DFT results

1. Al5 Mn1 (space group #189): SevenNet-0 (machine-learned potential) elastic constant C44 28.97 GPa, Poisson's ratio (Hill average) 0.337, longitudinal speed of sound in a polycrystal 5.774 km/s, transverse speed of sound in a polycrystal 2.861 km/s, elastic Debye temperature 388.5 K
2. C2 Cr1 Fe1 Na6 O14 Si2 (space group #6), +0.75% shear strain between [010] and [100]: HSE06 (remark: not the ground state) largest spin moment on one atom 4.129 μB, energy relative to the unstrained cell 0.069 meV/atom, shear stress 0.268 GPa
3. Mn3Si2Te6 (space group P-31c): HSE06 (remark: not the ground state) largest spin moment on one atom 4.522 μB [measured: ordered moment = 4.55 μB (for Mn, neutron diffraction)]
4. C5H8Se3 (space group #15): r2SCAN+D3(BJ) mean electron effective mass 2.57 electron masses
5. As2 C2 Nb1 Zr5 (space group #38), on the lattice of Ti5NbC2As2: PBEsol (remark: doubtful) density of states within about 0.2 eV of the Fermi level 0.338 states/eV per atom
6. Cd2 Mg2 Te5 Zn1 (space group #44): mBJ mean electron effective mass 0.19 electron masses
7. ZrTiCo2 (space group Fm-3m), -2.4% biaxial strain in the (111) plane: N12 density of states within about 0.2 eV of the Fermi level 1.259 states/eV per atom, mean Fermi velocity 2.673 10⁵ m/s, largest spin moment on one atom 0.000 μB, energy relative to the unstrained cell 1.982 meV/atom, mean in-plane stress, positive in tension 0.423 GPa
8. HfZr4Zn5 (space group P4/mmm), +0.8% uniaxial strain along [100]: PET-OMat-S (machine-learned potential) volume 18.5 Å³ per atom
9. Cd1 Hg3 Te7 Zn3 (space group #160): r²SCAN formation energy -0.38 eV per atom
10. Ca2LuPt7P3 (space group I-4m2): PBEsol elastic constant C33 254.1 GPa, elastic constant C44 59.27 GPa, Poisson's ratio (Hill average) 0.341, longitudinal speed of sound in a polycrystal 4.339 km/s, transverse speed of sound in a polycrystal 2.133 km/s, elastic Debye temperature 277.2 K
11. MgPdAu6 (space group I4/mmm): EAM (force field) bulk modulus 146 GPa
12. Cr1 O12 W3 (space group #8): r²SCAN shortest distance from W to its first shell of neighbours 1.755 Å, longest distance from W to its first shell of neighbours 2.182 Å